Computed values

LuBiGa2O6 (P4/mmm) / DFT (PBEsol) / density 9.268 g/cm³ / mean distance to the nearest neighbour 2.056 Å / lattice constant a 3.813 Å / lattice constant c 7.633 Å / mean distance from the Ga site to its 6 nearest neighbours 1.908 Å
fluorite-type magnesium fluoride / r2SCAN meta-GGA / lowest optical phonon at the zone centre (negative if imaginary) 256.6 cm⁻¹ / mean electronic relative permittivity 2.061 / long-wavelength refractive index (mean over directions) 1.435 / birefringence (extraordinary less ordinary index) 0.000 [expt.: MgF2 (P42/mnm): refractive index = 1.35 (infrared), size of the birefringence = 0.012 (single crystal, at 589.3 nm); MgF2 (rutile, P42/mnm): electronic permittivity = 1.9]
cubic Ca₂NiWO₆ (Fm3̄m) / LDA+U (remark: doubtful) / mean electron effective mass 2.51 electron masses
hexagonal Mg₄LaCo (P6̄2m) / DFT (PBE) / formation energy -0.03 eV per atom
CdSnSb2 (P3m1), +3% uniaxial strain along [0001] / vdW-DF-C09 / density of states within about 0.2 eV of the Fermi level 0.286 states/eV per atom / energy relative to the unstrained cell 5.167 meV/atom / uniaxial stress, positive in tension 1.529 GPa
ferroelectric LiNbO3 (R3c) / revPBE / volume 11.2 Å³ per atom [expt.: volume = 10.61 Å³/atom (293 K, diffraction)]
rhombohedral InGaPAs (R3m), biaxially strained by +1% in the (0001) plane / HSE06@PBE (remark: doubtful: a single step from semilocal orbitals may not be sound here) / calculated smallest direct gap 0.472 eV
rhombohedral Ga₅P₂As₂Sb (R3m) / GFN1-xTB (tight binding) / volume 24.3 Å³ per atom
Be3MgO4 (Pm) / DFT-LDA / shear modulus (Hill average) 89.93 GPa / Young's modulus (Hill average) 233.4 GPa / Poisson's ratio (Hill average) 0.298 / longitudinal speed of sound in a polycrystal 10.13 km/s / transverse speed of sound in a polycrystal 5.436 km/s
ZrTi2PtSi4 (Pm) / PET-OMat-S (machine-learned potential) / lowest optical phonon at the zone centre (negative if imaginary) 84.01 cm⁻¹
InGaS2 (P63mc) / PET-OMat-S+D3(BJ) (machine-learned potential) (remark: without LO-TO splitting) / highest zone-center phonon frequency 318 cm⁻¹
rhombohedral Ga₆AlP₇ (R3m), uniaxial ε_[112̄0] = +3%, ε⊥ = 0 / DFT (PBE) / mean electron effective mass 0.11 electron masses
FeCo3PdNi3 (P-4m2), +2.4% uniaxial strain along [001] / WC / density of states within about 0.2 eV of the Fermi level 1.136 states/eV per atom / spin polarisation near the Fermi level -68.08 % / largest spin moment on one atom 2.583 μB
InGaAlP3 (P3m1) / DFT (PBEsol) (remark: without LO-TO splitting) / highest zone-center phonon frequency 430 cm⁻¹
A15 Nb₃Pt (Pm3̄n), biaxially strained by -3% in the (111) plane / r2SCAN meta-GGA / density of states within about 0.2 eV of the Fermi level 1.079 states/eV per atom / energy relative to the unstrained cell 28.84 meV/atom / mean in-plane stress, positive in tension -9.056 GPa
tetragonal Ba₂ZrPbO₆ (P4/mmm) / DFT (PBEsol) (remark: doubtful: it includes the strain energy of another functional's geometry) / formation energy -2.57 eV per atom
rhombohedral MgZnO₂ (R3m), at p = 3 GPa / DFT (PBE) / change in volume -2.310 %
trigonal W₂MoS₆ (P3m1), biaxially strained by -1.5% in the (0001) plane / r2SCAN+D3(BJ) (remark: without LO-TO splitting) / highest zone-center phonon frequency 482 cm⁻¹
trigonal SnSi₅ (P3m1) / r2SCAN meta-GGA / volume 22.3 Å³ per atom
tetragonal HfZr₃O₈ (P4̄2m) / DFT (PBE) / formation energy -3.42 eV per atom
Ga3P2As (P3m1) / GLLB-SC / calculated smallest direct gap 2.325 eV
cuprostibite (dicopper antimonide) / AM05 / density of states within about 0.2 eV of the Fermi level 0.283 states/eV per atom
Ge3Si7 (Imm2), +3% biaxial strain in the (001) plane, other dimensions held / DFT (PBE) / calculated smallest direct gap 0.764 eV
TiW2MoS8 (P3m1), -1.5% uniaxial strain along [11-20] / optB88-vdW (remark: doubtful: the average over energy may be far from the value at the Fermi level itself, and can even change the other way) / density of states within about 0.4 eV of the Fermi level 0.137 states/eV per atom